Computed values

GAM run on Ca2NiN2 (space group I4/mmm) finished: computed widest gap near the Fermi level = 0.381 eV, computed gap between filled and empty levels = 0.381 eV
DFT-HSE06 run on H6AlO4I (space group C2/c), Si substituting for Al, 1/4 substitution finished: computed widest gap near the Fermi level = 4.889 eV, computed gap between filled and empty levels = 0.000 eV
HISS run on CaIrO3-type magnesium metasilicate, Sb substituting for Mg, 1/12 substitution finished: computed widest gap near the Fermi level = 2.877 eV, computed gap between filled and empty levels = 2.516 eV, net spin moment of the cell = 1 μB, largest spin moment on one atom = 0.197 μB [observed: undoped MgSiO3 (enstatite, Pbca): band gap = 8.8 eV (300 K, normal-incidence specular reflectance)]
DFT-r2SCAN run on fergusonite LaNbO4 (space group C2/c), Ru substituting for Nb, 25% Ru finished: computed widest gap near the Fermi level = 1.160 eV, computed gap between filled and empty levels = 0.448 eV [observed: LaNbO4 (C2/c): optical gap = 4.35 eV (from a fit that allows for excitons, at an unstated temperature, by diffuse reflectance, on a powder)]
r2SCAN0 run on wurtzite-stannite Cu2HgGeS4 (space group Pmn21), Si substituting for Ge, 1 in 4 finished: computed widest gap near the Fermi level = 2.289 eV, computed gap between filled and empty levels = 2.289 eV [observed: undoped Cu2HgGeS4 (high-temperature orthorhombic, Pmn21): band gap = 1.6 eV]
mBEEF run on K2SnZrSe4 (space group P2/m), Hf substituting for Zr, 1 in 4 finished: computed widest gap near the Fermi level = 0.260 eV, computed gap between filled and empty levels = 0.260 eV
DFT-PBEsol run on wurtzite gallium arsenide (space group P63mc), Hf substituting for Ga, 6.25% Hf doping (remark: doubtful: the moment doesn't fit the electron count, so bands are partly filled on this k-mesh) finished: computed widest gap near the Fermi level = 0.653 eV, computed gap between filled and empty levels = 0.000 eV [observed: undoped GaAs (zincblende, F-43m): band gap = 1.43 eV]
DFT-HSE06 run on YSc4Al2N7 (space group C2/m), neutral Sc-on-Al antisite, 42-atom host supercell finished: computed widest gap near the Fermi level = 1.388 eV, computed gap between filled and empty levels = 1.388 eV
SCAN+rVV10 run on Ga4P3As (space group Cc) finished: computed widest gap near the Fermi level = 1.401 eV, computed gap between filled and empty levels = 1.401 eV [observed: GaP0.75As0.25 (alloy, F-43m): band gap = 2.12 eV (300 K, indirect, single-crystal epitaxial film, optical measurement)]
DFT-HSE06 run on CaMgVO4F (space group C2/c), Ag substituting for Ca, 1 in 4 finished: computed widest gap near the Fermi level = 2.803 eV, computed gap between filled and empty levels = 2.237 eV, net spin moment of the cell = 1 μB, largest spin moment on one atom = 0.533 μB
r2SCAN+D3(BJ)-ATM run on Rb2Ag2GeS4 (space group C2/c), As substituting for S (site 2 of 2), 1/16 substitution finished: computed widest gap near the Fermi level = 1.315 eV, computed gap between filled and empty levels = 0.724 eV
GW (G0W0@r2SCAN) run on Zn3BPO7 (space group Cm), Cd substituting for Zn (site 1 of 3), 1 in 12 finished: computed widest gap near the Fermi level = 5.664 eV, computed gap between filled and empty levels = 5.664 eV
DFT-HSE06 run on AlB4N4As (space group I-4m2) finished: computed widest gap near the Fermi level = 0.996 eV, computed gap between filled and empty levels = 0.996 eV
CAM-B3LYP run on Hg3ZrS2Cl6 (space group P21/c) finished: computed widest gap near the Fermi level = 7.046 eV, computed gap between filled and empty levels = 7.046 eV
HSE06+D3(BJ) run on CuAs7PS7Br (space group P21/c) finished: computed widest gap near the Fermi level = 2.562 eV, computed gap between filled and empty levels = 2.562 eV
DFT-PBEsol run on Pb2CdS3 (space group P-3m1), neutral Cd-on-Pb antisite, 24-atom host supercell finished: computed widest gap near the Fermi level = 0.387 eV, computed gap between filled and empty levels = 0.387 eV
DFT-HSE06 run on zircon-type LuVO4 (space group I41/amd), Ag substituting for V, 25% Ag finished: computed widest gap near the Fermi level = 2.794 eV, computed gap between filled and empty levels = 1.432 eV [observed: undoped LuVO4 (I41/amd): band gap = 3.8 eV (single crystal)]
DFT-r2SCAN run on MgCd2Zn3Se6 (space group Cm), neutral vacant Zn site (site 3 of 3), 36-atom host supercell (remark: doubtful: the moment doesn't fit the electron count, so bands are partly filled on this k-mesh) finished: computed widest gap near the Fermi level = 1.671 eV, computed gap between filled and empty levels = 0.000 eV
rMS-RPBEl run on GaTaO4 (gallium tantalate) (space group Cmmm), F substituting for O (next to 1 Ga and 2 Ta), 1/16 substitution finished: computed widest gap near the Fermi level = 1.950 eV, computed gap between filled and empty levels = 0.173 eV [observed: undoped GaTaO4 (P2/c): band gap = 4.61 eV (powder, diffuse reflectance)]
M06-SX run on ScGa4Al3N8 (space group Cm), neutral vacant Ga site (site 4 of 4), 32-atom host supercell finished: computed widest gap near the Fermi level = 1.177 eV, computed gap between filled and empty levels = 0.700 eV, net spin moment of the cell = 3 μB, largest spin moment on one atom = 0.544 μB
HISS+SOC run on Cu2HgSiSeTe3 (space group Cm), Cd substituting for Hg, 1/4 substitution finished: computed widest gap near the Fermi level = 1.023 eV, computed gap between filled and empty levels = 1.023 eV
DFT-r2SCAN run on zircon gadolinium vanadate, Ba substituting for Gd, 1/6 substitution finished: computed widest gap near the Fermi level = 3.065 eV, computed gap between filled and empty levels = 0.000 eV
PBEsol+D3(BJ) run on 4H-germanium carbide, neutral vacant Ge site (site 2 of 2), 32-atom host supercell finished: computed widest gap near the Fermi level = 1.209 eV, computed gap between filled and empty levels = 0.000 eV
HSE06+D3(BJ) run on ZrS3 (space group P21/m) finished: computed widest gap near the Fermi level = 1.885 eV, computed gap between filled and empty levels = 1.885 eV [observed: optical gap = 2.2 eV (ZrSe3 type, optical absorption)]
r2SCAN+D3(BJ) run on Sr2ZnO3 (space group C2/c) finished: computed widest gap near the Fermi level = 3.187 eV, computed gap between filled and empty levels = 3.187 eV
r2SCAN+rVV10 run on monoclinic tungsten trioxide (space group P21/c), Se substituting for W (site 2 of 2), 1/8 substitution finished: computed widest gap near the Fermi level = 1.604 eV, computed gap between filled and empty levels = 1.604 eV [observed: undoped WO3 (P21/c): band gap = 2.6 eV (bulk)]
DFT-HSE06 run on Cs2PSe5 (space group P-1) finished: computed widest gap near the Fermi level = 2.432 eV, computed gap between filled and empty levels = 2.432 eV
DD-PBE0 run on orthorhombic SiS2 (space group Ibam), Rh substituting for Si, 10% Rh (remark: doubtful) finished: computed widest gap near the Fermi level = 2.121 eV
HISS run on Y2ScAlO6 (space group P21/c), Lu substituting for Y, 1/8 substitution finished: computed widest gap near the Fermi level = 7.289 eV, computed gap between filled and empty levels = 7.289 eV
DFT-r2SCAN run on Si3As4 (space group P-43m) finished: computed widest gap near the Fermi level = 0.664 eV, computed gap between filled and empty levels = 0.664 eV
DFT-HSE06 run on In3Ga3Al2P8 (space group P-4), neutral P-on-Ga antisite (site 2 of 2), 32-atom host supercell (remark: doubtful) finished: computed widest gap near the Fermi level = 0.811 eV, net spin moment of the cell = 0.000 μB
r2SCAN+D3(BJ)-ATM run on CsAu3S2 (space group P-3m1) (remark: doubtful: it relaxed to a cell whose proportions differ from the given one's by over 8%) finished: computed widest gap near the Fermi level = 2.255 eV, computed gap between filled and empty levels = 2.255 eV